First-principles data

Task: estimate the r2SCAN+U result for calcium metavanadate (CaV$_2$O$_6$) (#60).
Answer: mean atomic volume 11.3 Å^3/atom

Q: What does r2SCAN give for platinum(II) iodide (PtI$_2$) (#139)?
A: The formation energy is -0.18 eV per atom.
As measured, PtI2 (phase not stated) has a formation enthalpy of -17.15 kJ/mol (298 K).

Task: estimate the r2SCAN result for vanadium digermanide (VGe$_2$) (#180).
Answer: largest site-resolved magnetic moment 0.43 μ_B, μ$_{0M}$ 0.11 T, abs(P(E$_F$)) 34 % and lowest energy among non-FM spin configurations, referenced to FM 7 meV per magnetic atom

Task: estimate the HSE06+D3 result for CdI2-type silicon disulfide.
Answer: formation energy -0.71 eV per atom
In the lab, SiS2 (Ibam) shows a formation enthalpy of -250.6 kJ/mol, or -0.8658 eV/atom (298 K).

Task: estimate the r2SCAN result for Li$_2$Ba$_3$Te$_2$F$_4$ (#139).
Answer: magnetic moment 0.00 μ_B/atom

Q: What does r2SCAN+rVV10 give for Sn2As (P-3m1)?
A: The ρ$_{calc}$ is 6.80 g cm⁻³, the signed distance to the hull of all other phases (positive above) is 75 meV/atom, the cohesive energy (E$_{coh}$) is 3.32 eV per atom and the Fermi-level density of states is 0.46 per eV per atom.

Task: estimate the HSE06, on the structure from r2SCAN+rVV10 result for MoO3-II (P21/m).
Answer: HSE06 electronic dielectric constant 4.68
Measurements on MoO3 (Pnma) find an electronic permittivity of 5.31.

Q: What does HSE06 give for CaZnSi$_7$P$_2$ (#160)?
A: The calculated E$_{gap}$ is 0.00 eV.

Task: estimate the HSE06 result for K$_6$NaAlGeO$_7$ (#198).
Answer: calculated E$_{gap}$ 3.92 eV

Task: estimate the r2SCAN result for the (211) surface of NdLuSc2O6 (Pmc21).
Answer: surface formation energy 1.37 J m⁻²

Task: estimate the Boltzmann transport at a constant relaxation time (r2SCAN's bands fitted to HSE06's, with spin-orbit coupling) result for Li2LaScCd2Sb4 (P-3m1) (temperature: 300, bands: hse06, doping: 20).
Answer: S (n-type, 10²⁰ cm⁻³, 300 K, constant τ) -151 μV K⁻¹, n-type conductivity mass at 300 K and a doping level of 10²⁰ cm⁻³ 0.50 mₑ, n-type Fermi surface complexity factor N$_v$*K* at 10²⁰ cm⁻³ and 300 K 4.3, (S²σ)_max for electron doping (CRTA, τ = 10 fs, T = 300 K) 13.3 μW/(cm K²), n-type PF_max (best axis, 300 K, τ = 10 fs) 19.6 μW/(cm K²) and peak σS² along the most favorable axis relative to σS² along the least favorable axis at equal n-type doping (300 K) 13.4

Q: What does r2SCAN+U give for AlWO4 (Cmmm) (temperature: 300) (remark: without scattering by spins)?
A: The largest eigenvalue of κ$_{lat}$ (r2SCAN+U, phonon BTE, T = 300 K) is 22.60 W/mK, the directionally averaged isotopically pure lattice thermal conductivity κ$_{lat}$ at 300 K from the Boltzmann transport equation with r²SCAN+U is 19.18 W/mK, the lattice thermal conductivity along the a axis at 300 K from the Boltzmann transport equation with r2SCAN+U is 22.60 W/mK, the r2SCAN+U phonon thermal conductivity in the b direction at 300 K from the Boltzmann transport equation is 17.66 W/mK and the c-axis lattice thermal conductivity at 300 K from the Boltzmann transport equation with r2SCAN+U is 16.84 W/mK.

Task: estimate the Boltzmann equation in PET-MAD, on a structure that the potential relaxed and DFT didn't result for Sr$_2$CaPbSc$_2$Ga$_2$O$_{10}$ (#1) (temperature: 300).
Answer: coherence fraction κ$_C$/κ$_L$ at 300 K (MLIP, BTE) 46.45 %, four-phonon scattering rate normalized to the total rate for heat-carrying phonons at 300 K (BTE with MLP force constants) 11.1 %, phonon mean free path at 50% cumulative lattice thermal conductivity at 300 K (BTE, machine-learning potential) 1.9 nm, lattice thermal conductivity along the a axis at 300 K from the Boltzmann transport equation with a machine learning interatomic potential 1.54 W/mK, MLIP-BTE κ$_l$ ∥ b at 300 K 1.51 W/mK and lattice thermal conductivity κ$_L$ in the c direction at 300 K from the phonon BTE with a machine learning interatomic potential 1.49 W/mK

Task: estimate the r2SCAN result for SrAu2Ge2 (I4/mmm).
Answer: mean atomic volume 21.4 Å^3/atom
When it is measured, the volume is 21.05 Å³/atom (diffraction).

Q: What does Boltzmann equation in r2SCAN+U, with Mg's mass set to 61 give for Mg$_3$NiO$_4$ (#221) (temperature: 300, grain: 20, mass of: Mg, mass: 61.0) (remark: without scattering by spins)?
A: The average lattice thermal conductivity at 300 K (BTE, r2SCAN+U) with the atomic mass of one element changed is 33.64 W/mK, the phonon thermal conductivity κ$_{ph}$ in the best heat-conducting direction at 300 K with the mass of one atomic species altered (Boltzmann transport, r2SCAN with a Hubbard U correction) is 33.64 W/mK, the lowest directional κ$_L$ at 300 K (r2SCAN+U, phonon BTE, one element's mass altered) is 33.64 W/mK, the ratio of κ$_{ph}$ in the most conductive direction to that in the least conductive at 300 K with one element assigned a different mass (BTE, r2SCAN with Hubbard U) is 1.00, the average κ$_L$ without isotope scattering at 300 K (r2SCAN+U BTE, one element's mass changed) is 34.98 W/mK and the lattice thermal conductivity along the a axis at 300 K from the Boltzmann transport equation using r²SCAN+U, with the mass of one element altered is 33.64 W/mK.

Task: estimate the r2SCAN+U result for LaMoO$_3$ (#62).
Answer: calculated lowest direct bandgap 3.00 eV and calculated E$_{gap}$ with SO coupling 2.98 eV